Simulation summary

Task: estimate the vdW-DF result for boron arsenide (BAs) [P6_3/mmc] (remark: without LO-TO splitting).
Answer: top zone-centre optical mode 784 cm⁻¹
In experiments on BAs (zinc blende, F-43m), the highest zone-centre phonon is 698 cm⁻¹ (single crystal, 294 K, Raman spectroscopy).

Task: estimate the PBE result for magnesium hafnate (MgHfO3) [C2/m] (remark: without LO-TO splitting).
Answer: top zone-centre optical mode 764 cm⁻¹

Task: estimate the PET-OMat-S (machine-learned potential) result for ordered Sn0.1Si0.4Ge0.5 [R3m] (remark: without LO-TO splitting).
Answer: top zone-centre optical mode 391 cm⁻¹

Q: What does CHGNet 0.3.0 (machine-learned potential) give for tantalum pentoxide (Ta2O5) [Cmmm] (+2% strain along [010], no Poisson relaxation) (remark: without LO-TO splitting)?
A: The top zone-centre optical mode is 765 cm⁻¹.

Q: What does MACE-MPA-0 (machine-learned potential) give for Ta3PtSi4 [Pm] (remark: doubtful: it relaxed to a cell whose proportions differ from the given one's by over 8%; without LO-TO splitting)?
A: The top zone-centre optical mode is 380 cm⁻¹.

Task: estimate the PET-OMat-S (machine-learned potential) result for Co2AgCu2 [R-3m] (remark: without LO-TO splitting).
Answer: top zone-centre optical mode 290 cm⁻¹

Q: What does PBEsol give for In5AlP6 [P-4m2] (at 6 GPa) (remark: without LO-TO splitting)?
A: The top zone-centre optical mode is 448 cm⁻¹.

Task: estimate the PET-MAD-S 1.6 (machine-learned potential) result for yttrium nitride (YN) [Fm-3m] (lattice fixed to that of LuN) (remark: without LO-TO splitting).
Answer: top zone-centre optical mode 325 cm⁻¹

Q: What does PBE give for titanium nitride (TiN) (ε_biax = -1.5% in the (110) plane) (remark: without LO-TO splitting)?
A: The top zone-centre optical mode is 551 cm⁻¹.

Q: What does PET-OMat-S (machine-learned potential) give for MoNb [P4/mmm] (lattice fixed to that of MoNi) (remark: without LO-TO splitting)?
A: The top zone-centre optical mode is 400 cm⁻¹.

Q: What does r2SCAN+D3(BJ) give for Ge2SiC [P-6m2] (remark: without LO-TO splitting)?
A: The top zone-centre optical mode is 507 cm⁻¹.

Q: What does PET-OMat-S (machine-learned potential) give for wurtzite Si0.5Ge0.5 (ε_biax = +2.4% in the (10-10) plane, all other strains zero) (remark: without LO-TO splitting)?
A: The top zone-centre optical mode is 384 cm⁻¹.
When Si0.5Ge0.5 (diamond-type random alloy, Fd-3m) is measured, the highest zone-centre phonon is 490 cm⁻¹ (film, 300 K, Raman scattering).